Simulation summary

MgCo6Ge6 (space group P6/mmm, no. 191), under biaxial strain of -1% in the (10-10) plane / PBE / lattice constant c: 7.637 Å / density: 7.988 g/cm³ / mean distance to the nearest neighbour: 2.427 Å / shortest distance from Co to its first shell of neighbours: 2.399 Å / longest distance from Co to its first shell of neighbours: 2.625 Å / strain normal to the (10-10) plane: 0.637 % [observed: unstrained MgCo6Ge6 (P6/mmm): a = 5.071, c = 7.745 Å (diffraction)]